First-principles data

As measured, AlO(OH) (Pnma) has a volume of 7.38 Å³/atom (diffraction). According to HSEsol, diaspore (AlO(OH)) (space group #62) has a volume of 7.2 Å³/atom.
At the BLYP level, monoclinic MnB4 (space group #14) shows an elastic constant C33 of 478 GPa, an elastic constant C44 of 211 GPa and an elastic constant C66 of 199 GPa.
According to vdW-DF3-opt2, half-Heusler LaPdBi has a bulk modulus of 76 GPa.
At the revPBE+D3 level, K3YF6 (space group P21/c) (remark: without LO-TO splitting) shows a highest zone-center phonon frequency of 445 cm-1.
As measured, CoGa3 (P42/mnm) has a volume of 15.64 Å³/atom (diffraction). At the rev-vdW-DF2 level, tetragonal CoGa3 (space group #136) shows a volume of 15.7 Å³/atom.
According to r2SCAN with independent particles and HSE06's gap, where absorption reaches 1 per μm, cubic Li2ZnGe (space group #216) (r²SCAN-relaxed geometry) (remark: by direct transitions alone, 1.02 eV above the indirect gap) has a calculated optical gap of 1.38 eV.
According to HSEsol, spinel-type K2Hg(CN)4 has an isotropic shear modulus of 3.67 GPa, an isotropic Young's modulus of 10.3 GPa, an isotropic Poisson's ratio of 0.396, an elastic constant C11 of 22.9 GPa, an elastic constant C12 of 13.3 GPa and an elastic constant C13 of 13.3 GPa.
Experiment gives BeTe (F-43m) a smallest direct gap of 4.1 eV (298 K). According to evGW0, zincblende BeTe (r²SCAN-relaxed geometry) has a calculated least direct gap of 5.18 eV.
In experiments on NaB15 (Imma), the volume is 7.92 Å³/atom (diffraction). According to GGA-PBEsol, orthorhombic NaB15 (space group #74) has a volume of 7.8 Å³/atom.
In the lab, CuNb3O8 (P21/c) shows a smallest direct gap of 1.45 eV (powder, optical absorption edge). According to PBE0, monoclinic CuNb3O8 (space group #14) has a calculated least direct gap of 2.90 eV.
Experimentally, EuTiO3 (Pm-3m) has a = 3.905 Å (cubic perovskite, 300 K, synchrotron powder x-ray diffraction). At the rVV10 level, cubic EuTiO3 shows a lattice constant a of 3.936 Å.
As measured, CuCl2 (C2/m) has a volume of 21.92 Å³/atom (diffraction). At the GGA-PBE level, tolbachite (CuCl2) shows a volume of 28.3 Å³/atom.
At the optB88-vdW level, rocksalt NbC shows a net magnetic moment of 0.00 μB/atom.
According to PBE+D3, rhombohedral NaYbS2 (space group #166) has a formation energy of -1.67 eV/atom.
According to LDA, pyrite-type NiS2 (space group #205) has an isotropic shear modulus of 53.4 GPa, an isotropic Young's modulus of 142 GPa, an isotropic Poisson's ratio of 0.328, an elastic constant C11 of 196 GPa, an elastic constant C12 of 109 GPa and an elastic constant C13 of 109 GPa.
As measured, AlN (F-43m) has a zone-centre LO phonon of 902 cm⁻¹ (zincblende). At the PBE0 level, 3C-AlN shows a highest phonon at Γ with LO-TO splitting of 918 cm⁻¹ and a LO phonon at Γ of 918 cm⁻¹.
At the optB88-vdW level, orthorhombic Cd4P2I3 (space group #61) shows a formation energy of -0.36 eV/atom.
Experiment gives ZnGeP2 (I-42d) a bulk modulus of 79 GPa (energy-dispersive x-ray diffraction in a diamond anvil cell). At the HSE06+D3 level, chalcopyrite ZnGeP2 shows a bulk modulus of 92 GPa.
According to PBE+D3, rhombohedral BiFeO3 (space group #161) has a formation energy of -1.28 eV/atom.
According to HSEsol, IrO2 (space group P42/mnm) has a net magnetic moment of 0.31 μB/atom.
Experiment gives ZrAl3 (I4/mmm) a volume of 17.34 Å³/atom (diffraction). According to r2SCAN-L, D023 ZrAl3 has a volume of 17.1 Å³/atom.
At the vdW-DF2 level, LuAu2 (space group I4/mmm) shows a volume of 22.4 Å³/atom.
In the lab, TaAl3 (I4/mmm) shows a volume of 15.75 Å³/atom (293 K, diffraction). At the r²SCAN level, D022 TaAl3 (space group #139) shows a volume of 15.6 Å³/atom.
At the r²SCAN level, alpha-BiB3O6 shows a formation energy of -2.29 eV/atom.
Measurements on CaF2 (Fm-3m) find a = 5.46 Å (cubic). According to r2SCAN+D3, alpha-CaF2 has a lattice constant a of 5.420 Å.
Experiment gives CoPt3 (Pm-3m) a saturation moment per atom of 0.61 μB. According to r2SCAN+D3, L12-ordered CoPt3 has a net magnetic moment of 0.77 μB/atom.
When HgSO4 (Pmn21) is measured, a = 6.572, b = 4.778, c = 4.812 Å (diffraction, on the paper's own axes). At the HSEsol level, orthorhombic HgSO4 (space group #31) shows a lattice constant a of 6.539 Å, a lattice constant b of 4.773 Å and a lattice constant c of 4.823 Å.
According to PBE+D3, Cr2(SO4)3 (space group R-3) (remark: D3 may have made this false; in its own antiferromagnetic order) has a net magnetic moment of 0.00 μB/atom.
As measured, As2S3 (P21/c) has a formation enthalpy of -91.61 kJ/mol (298 K, fluorine bomb calorimetry). At the BEEF-vdW level, orpiment (As2S3) shows a formation energy of -0.15 eV/atom.
At the vdW-DF-cx level, YbAgGe (space group P-62m) shows a bulk modulus of 80 GPa.
At the BLYP level, orthorhombic BaMnF4 (space group #36) shows a calculated least direct gap of 2.68 eV.
At the SCAN level, PrRu4P12 (space group Im-3) (remark: 4f moments left out) shows a net magnetic moment of 0.00 μB/atom.